First-principles data

At the PBE+SOC level, PtRu<sub>2</sub>GaAl<sub>2</sub> [Cmmm] shows a N(E<sub>F</sub>) of 0.220 states/eV per atom.
At the PBE level, Ga<sub>4</sub>N [Pm-3m] shows an atomic volume of 16.7 Å3/atom.
At the LDA level, InAlSb2 [P3m1] (-0.5% biaxial strain in the (0001) plane) shows a direction-averaged hole mass m<sub>h</sub> (harmonic mean) of 0.072 mₑ.
At the PBEsol level, HfTaTi<sub>2</sub>O<sub>8</sub> [Cmmm] shows an atomic volume of 11.3 Å3/atom.
At the LDA level, cubic cesium lead bromide [Pm-3m] shows a theoretical electronic band gap of 1.31 eV.
According to rSCAN, silver copper sulfide [Cmcm] has a theoretical electronic band gap of 0.41 eV. Experimentally, AgCuS (room-temperature orthorhombic (beta), Cmc21) has a band gap of 1.25 eV (powder, 300 K, diffuse reflectance).
According to LAK, CsCl-type MgLi has an atomic volume of 20.3 Å3/atom.
At the PBE level, In<sub>6</sub>AlAs<sub>4</sub>Sb<sub>3</sub> [R3m] (biaxially strained by -2% in the (0001) plane) shows an a-axis lattice constant of 4.384 Å, a lattice parameter c of 77.59 Å, a crystallographic density D<sub>x</sub> of 5.327 g/cc, a mean distance to the closest neighbouring atom of 2.685 Å, a minimum distance from As to its nearest neighbors of 2.663 Å and a longest As bond length in the first coordination shell of 2.684 Å.
According to PET-OMat-S (machine-learned potential), A15 V<sub>3</sub>As [Pm-3n] (biaxially strained by +0.5% in the (110) plane) has a minimum optical phonon frequency ω<sub>min</sub> at the Γ point (imaginary modes negative) of 145.7 1/cm.
At the PBE level, CaFe<sub>10</sub>Si<sub>2</sub> [P4/nmm] shows a magnetic moment per atom of 1.66 Bohr magnetons per atom.
According to HSE06@PBE, Mg<sub>2</sub>SSe [P-4m2] (+3.6% biaxial strain in (001), no Poisson relaxation) has a theoretical min. direct gap of 3.406 eV.
According to r2SCAN, Ti<sub>3</sub>Mo<sub>3</sub>C<sub>2</sub>N<sub>4</sub> [P-3m1] (+1.2% shear, axes [11-20] and [1-100]) has a D(E) averaged from about 0.4 eV below to about 0.4 eV above E<sub>F</sub> of 0.429 states/eV per atom, an E(ε) − E(0) of 0.752 meV/atom and a shear stress of 2.018 GPa.
According to LDA, AgInBi<sub>2</sub> [P-6m2] (lattice fixed to that of AgInSn<sub>2</sub>) has a theoretical electronic band gap of 0.00 eV.
According to LDA, Sr<sub>2</sub>TiBiO<sub>6</sub> [Fm-3m] has a D(E) averaged from about 0.2 eV below to about 0.2 eV above E<sub>F</sub> of 0.194 states/eV per atom.
At the r2SCAN level, Ta<sub>2</sub>WRu [P4/mmm] shows a D(E) averaged from about 0.2 eV below to about 0.2 eV above E<sub>F</sub> of 0.353 states/eV per atom.
At the HSE06 level, Ca<sub>4</sub>AsNbS<sub>8</sub> [C2/m] (remark: doubtful: so small a gap may close between the k-points) shows a theoretical electronic band gap of 0.08 eV.
According to SevenNet-l3i5 (machine-learned potential), In<sub>8</sub>N<sub>7</sub>P [Cm] (remark: without LO-TO splitting) has a highest Γ-point phonon frequency of 532 1/cm.
According to SCAN, CuAu-ordered InGaSb2 [P-4m2] has an atomic volume of 31.6 Å3/atom.
According to PET-OMAD-S (machine-learned potential), scandium oxide [R-3c] (remark: without LO-TO splitting) has a highest Γ-point phonon frequency of 634 1/cm. Experiment gives Sc2O3 (Ia-3) a highest zone-centre phonon of 669 cm⁻¹ (powder, Raman).
At the BLYP level, Co<sub>6</sub>PtNi [P-6m2] shows a magnetic moment per atom of 1.35 Bohr magnetons per atom.
According to LDA, W3Mn3Pt2 [P-6m2] (+3% biaxial strain in the (11-20) plane) has a D(E) averaged from about 0.2 eV below to about 0.2 eV above E<sub>F</sub> of 0.971 states/eV per atom.
At the PBE level, ScGaN<sub>2</sub> [R-3m] shows a ΔH<sub>f</sub> of -0.90 eV per atom.
According to MACE-MPA-0+D3(BJ) (machine-learned potential), WMoS<sub>3</sub>Se [P3m1] (biaxially strained by +1% in the (0001) plane) has an atomic volume of 18.7 Å3/atom.
At the r2SCAN level, L12 Ag3Au [Pm-3m] shows a D(E) averaged from about 0.2 eV below to about 0.2 eV above E<sub>F</sub> of 0.247 states/eV per atom and a Fermi velocity averaged over the Fermi surface of 11.39 10⁵ m/s.
According to PBEsol, Mg<sub>2</sub>ZrTiO<sub>6</sub> [I4mm] has an atomic volume of 13.3 Å3/atom.
At the PBE+U level, Gd<sub>2</sub>Ni<sub>12</sub>As<sub>4</sub>P<sub>3</sub> [P-6] shows a ΔH<sub>f</sub> of -0.62 eV per atom.
At the PBE level, B1 lithium chloride (biaxially strained by +3% in the (111) plane) shows an E(ε) − E(0) of 6.585 meV/atom and a ⟨σ<sub>∥</sub>⟩ (tension positive) of 1.937 GPa.
At the rigid-ion Morse (force field) level, SnGe<sub>2</sub>SiO<sub>8</sub> [Immm] shows a minimum optical phonon frequency ω<sub>min</sub> at the Γ point (imaginary modes negative) of -165.3 1/cm.
According to PBE, Ga<sub>3</sub>AlAs<sub>2</sub>Bi<sub>2</sub> [Pm] (biaxially strained by +2% in the (001) plane) has a D(E) averaged from about 0.2 eV below to about 0.2 eV above E<sub>F</sub> of 0.087 states/eV per atom, an E(ε) − E(0) of 6.658 meV/atom and a ⟨σ<sub>∥</sub>⟩ (tension positive) of 1.875 GPa.
According to PBEsol, LaRu<sub>2</sub>Ge<sub>2</sub> [I4/mmm] (lattice fixed to that of LaMn<sub>2</sub>Ge<sub>2</sub>) has a mean distance to the closest neighbouring atom of 2.557 Å and an average of the 4 shortest interatomic distances from the Ru site of 2.410 Å.
At the r2SCAN level, SnGeCS [R3m] (under an applied pressure of 8 GPa) shows a D(E) averaged from about 0.2 eV below to about 0.2 eV above E<sub>F</sub> of 0.176 states/eV per atom.
At the MACE-MPA-0 (machine-learned potential) level, B2 CoFe [Pm-3m] shows an E − E(CuPt-type) of -117.3 meV/atom.